Simulation summary

In the lab, AlO3Y (P63/mmc) shows a volume of 12.34 Å³/atom (diffraction).
Task: estimate the SevenNet-0 (machine-learned potential) result for AlO3Y (space group P3m1).
Answer: volume 12.8 Å³ per atom

Experimentally, unstrained CuNd2O4 (I4/mmm) has a volume of 13.57 Å³/atom (293 K, diffraction).
Task: estimate the DFT (PBEsol) result for CuNd2O4 (space group I4/mmm) (+0.75% biaxial strain in the (001) plane).
Answer: volume 12.8 Å³ per atom